First-principles data

Task: estimate the PET-OMat-S+D3(BJ) (machine-learned potential) result for the (11-20) face of gallium aluminum antimonide (Ga<sub>2</sub>AlSb<sub>3</sub>) [P3m1] (thickness t = 4.4 Å).
Answer: surface energy 0.61 J/m²

Q: What does PET-MAD-S 1.6+D3(BJ) (machine-learned potential) give for Sc2In2AlGaN6 [Cm, monoclinic] (remark: doubtful: the cell and its end members may not have kept one structure)?
A: The energy of mixing from ScInAlN3 and ScInGaN3 in the Cm structure is 1.189 meV/atom.

Task: estimate the rSCAN result for diamond cubic Si.
Answer: longitudinal speed of sound in a polycrystal 9.050 km/s, transverse speed of sound in a polycrystal 5.479 km/s and elastic Debye temperature 663.4 K
In experiments on Si (Fd-3m), the longitudinal speed of sound is 8.95 km/s (298 K, isotropic average from elastic moduli), the transverse speed of sound is 5.39 km/s (single crystal) and the Debye temperature is 645 K (compiled low-temperature limit).

Q: What does HSE03 give for a sheet of InS [C2/m] (5 layers)?
A: The theoretical band gap is 1.90 eV.
In experiments on bulk InS (orthorhombic, Pnnm), the band gap is 1.9 eV.

Q: What does LDA give for the (110) surface of half-Heusler TiPtGe [F-43m] (6.2 Å film)?
A: The work function is 4.57 eV.

Q: What does revPBE+D3(BJ) give for AlGa<sub>2</sub>P<sub>2</sub>As [Cm]?
A: The theoretical band gap is 1.58 eV.

Q: What does PBEsol give for P substituting for S in a sheet of Al4Te2SeS (1 in 4) (remark: doubtful: the k-mesh, or the interpolation on it, may be too coarse)?
A: The substitution energy is 1.80 eV.

Task: estimate the PBE result for a neutral Si-on-C antisite in 2H-SiC [P63mc] (36-atom cell, C-rich).
Answer: formation energy 4.80 eV

Task: estimate the PBEsol result for the (0 1 0) face of pyrite-type PdSe<sub>2</sub> (thickness t = 12.7 Å).
Answer: density of states within about 0.2 eV of the Fermi level 0.459 states/eV per atom

Q: What does LDA give for Au<sub>In</sub>[0] in gold indium oxide (AuInO<sub>2</sub>) [R-3m] (28-atom simulation cell, with respect to the elemental phases) (remark: doubtful: it includes the strain energy of another functional's geometry)?
A: The formation energy is 5.08 eV.

Task: estimate the PBE result for a thin film exposing the (101) face of PdPt intermetallic (slab thickness ca. 11 Å, Miller indices {111} in the underlying cubic lattice, Au substitution at the outermost Pd positions).
Answer: mean distance to the nearest neighbour 2.756 Å, height between the outermost atoms 9.578 Å and distance from a replaced site to the nearest atom of the rest of the film 2.793 Å

Task: estimate the MACE-MPA-0 (machine-learned potential) result for Cd<sub>4</sub>S<sub>3</sub>O [Pm-3m].
Answer: elastic Debye temperature 284.0 K